Simulation summary

We ran PET-MAD-S 1.6 (machine-learned potential) on ZrRhPdAu [Pmmm] and found that its formation enthalpy is -0.7 eV per atom.
We ran DFT-PBEsol on Ta2W2Ti [C2/m] and found that its θD from elastic constants is 294.6 K.
When iron monosilicide [Pm-3m] (+2% isotropic strain within the (111) plane) is calculated with DFT (r2SCAN), the density of states within about 0.2 eV of the Fermi energy is 0.259 states/eV per atom, the strain energy per atom is 9.841 meV/atom and the half-trace of the in-plane stress tensor (compression negative) is 7.835 GPa.
When Th3P4 [R-3m] is calculated with optB86b-vdW (remark: doubtful: it relaxed to a cell whose proportions differ from the given one's by over 8%), the theoretical minimum direct band gap is 0.175 eV. In experiments on Th3P4 (I-43d), the band gap is 0.44 eV (experimental value quoted from Schoenes et al.).
When LiAgAl2S4 [I-42m] is calculated with LAK, the V/N is 21 Å^3/atom.
When HgMgSe2 [Pmc21] (+2.4% isotropic strain within the (001) plane) is calculated with PET-OMAD-S+D3(BJ) (machine-learned potential), the lowest optical-branch frequency at the BZ center (negative for an imaginary mode) is 13.79 cm-1.
We ran BEEF-vdW on ZnIn2GeO6 [P-3m1] and found that its V/N is 14 Å^3/atom.
When Ni2AuGa [P4/mmm] is calculated with DFT (r2SCAN), the theoretical band gap is 0.0 eV.
We ran DFT (r2SCAN) on epsilon-titanium monoxide and found that its density of states within about 0.2 eV of the Fermi energy is 0.109 states/eV per atom.
When CuAg [Pmmn] is calculated with hybrid DFT (HSE06), the B0 is 102 GPa.
We ran SevenNet-0+D3(BJ) (machine-learned potential) on Ga2PbBr6 [R3] (-3% isotropic strain within the (0001) plane) and found that its lowest optical-branch frequency at the BZ center (negative for an imaginary mode) is 20.88 cm-1.
When Ti3MgC [Pm-3m] is calculated with DFT (r2SCAN), the theoretical density is 3.892 g/cm3, the mean nearest-neighbor separation is 2.301 Å, the a is 4.250 Å and the average distance from the Mg site to its 12 nearest neighbors is 3.005 Å.
We ran DFT (r2SCAN) on Sr6S5Se [C2/m] (+0.75% isotropic strain within the (001) plane) and found that its strain energy per atom is 0.919 meV/atom and its half-trace of the in-plane stress tensor (compression negative) is 0.693 GPa.
When La2GaGe3 [C2] is calculated with SevenNet-0 (machine-learned potential) (remark: doubtful: it relaxed to a cell whose proportions differ from the given one's by over 8%), the V/N is 24 Å^3/atom.
When In4SeS3 [Pm] is calculated with vdW-DF-C09, the formation enthalpy is -0.6 eV per atom.
When Ba2TlTaO6 [Fm-3m] is calculated with SCAN, the theoretical minimum direct band gap is 2.962 eV.
We ran HSE06+D3 on ZrS3 [P21/m] (-2% uniaxial strain along [100]) and found that its theoretical minimum direct band gap is 2.088 eV, its strain energy per atom is 3.082 meV/atom and its uniaxial normal stress (compression negative) is -2.280 GPa. In experiments on unstrained ZrS3 (ZrSe3 type, P21/m), the smallest direct gap is 2.57 eV (single crystal, E perpendicular to b, optical absorption).
We ran HISS on double perovskite LiLa2NbO6 and found that its theoretical band gap is 5.9 eV.
When Cu4As [I4/m] is calculated with DFT (r2SCAN), the V/N is 13 Å^3/atom.
We ran MACE-MPA-0 (machine-learned potential) on LaZnAsN [R3m] (remark: doubtful: it relaxed to a cell whose proportions differ from the given one's by over 8%; without LO-TO splitting) and found that its top zone-centre optical mode is 494 cm-1.
When BeLi2SiTe4 [I-4] is calculated with DFT (r2SCAN), the lowest optical-branch frequency at the BZ center (negative for an imaginary mode) is 55.30 cm-1, the mean phonon thermal conductivity κph at a temperature of 300 K is 6.616 W m⁻¹ K⁻¹, the lattice thermal conductivity κ⊥ (normal to c) at 300 K is 6.080 W m⁻¹ K⁻¹, the c-axis κ_lat at 300 K is 7.689 W m⁻¹ K⁻¹ and the mean κ_lat of the monoisotopic crystal at T = 300 K is 6.856 W m⁻¹ K⁻¹.
We ran MGGAC on Sn7Si [P-43m] and found that its theoretical band gap is 0.5 eV.
When B8 magnesium telluride (+1.5% shear, axes [1-100] and [11-20]) is calculated with rev-vdW-DF2, the strain energy per atom is 0.377 meV/atom and the tangential stress is 0.311 GPa.
We ran PET-OMAD-S (machine-learned potential) on Ca6SeTe5 [C2/m] and found that its B0 is 41 GPa.